At the PBE level, the (11-20) surface of GeSi3 (space group R3m) (3.9 Å film, hydrogen-capped) shows a calculated bandgap energy of 2.13 eV.
At the HSEsol level, K₃Mg₂CdF₉ (space group No. 164) shows a calculated bandgap energy of 7.51 eV.
According to HSE06, Cd₃ZnS₄ (space group No. 38) has a calculated bandgap energy of 2.33 eV.
At the HSE06 level, an isolated sheet of α-germanium monosulfide (1L) shows a calculated bandgap energy of 2.45 eV. Experiment gives GeS (Pnma) a band gap of 1.6 eV (nanostructure, 60 layers, absorption edge).
At the r²SCAN level, the (001) surface plane of iron (space group No. 225) (18.7 Å thick film) (remark: doubtful) shows a calculated bandgap energy of 0.00 eV. In experiments on bulk Fe (Im-3m), the band gap is 0 eV (a metal, no gap).
At the PBEsol level, the (001) surface plane of IrCoGeSi (space group No. 4) (9.6 Å thick film) shows a calculated bandgap energy of 0.00 eV.
According to PBE, the (100) surface plane of stishovite (silica) (space group No. 136) (6.3 Å thick film) has a calculated bandgap energy of 4.69 eV. As measured, bulk SiO2 (P42/mnm) has an optical gap of 8.75 eV (single crystal, 290 K, optical absorption threshold).
According to TPSS, the (001) surface plane of β-TaNO (space group No. 14) (7.7 Å thick film) has a calculated bandgap energy of 2.05 eV. In experiments on bulk TaNO (P21/c), the band gap is 2.4 eV (powder, diffuse reflectance).
According to HSEsol, the (100) surface plane of hafnium oxide (space group No. 29) (10.4 Å thick film) (remark: doubtful: the cells may differ in a second way, such as a distortion that only some of them made, so their differences needn't come from the stated change) has a calculated bandgap energy of 5.62 eV. Experimentally, bulk HfO2 (amorphous) has a band gap of 5.7 eV (electron energy loss spectroscopy).
At the LDA level, the (010) surface plane of Cd₂HgS₂Se (space group No. 8) (6.2 Å thick film) shows a calculated bandgap energy of 1.26 eV.
According to HSE06, SnSSe (space group No. 8) has a calculated bandgap energy of 1.40 eV. Experimentally, SnSSe (alloy, P-3m1) has a band gap of 1.59 eV (nanostructure, diffuse reflectance).
At the optB88-vdW level, TaMoSe₄ (space group No. 59) shows a calculated bandgap energy of 0.00 eV.
According to PBE, the (100) surface of HfZr5N6 (space group C2/m) (20.7 Å film) has a calculated bandgap energy of 0.00 eV.
According to HSE06+D4, 3R-gallium selenide has a calculated bandgap energy of 1.54 eV. When it is measured, the band gap is 2.0 eV.
According to PBEsol, the (010) surface plane of Sc₄AlInN₆ (space group No. 65) (6.7 Å thick film) has a calculated bandgap energy of 0.91 eV.
At the PBEsol level, the (100) surface plane of SbGa₂P₂As (space group No. 44) (7.8 Å thick film) (remark: doubtful: so small a gap may close between the k-points) shows a calculated bandgap energy of 0.02 eV.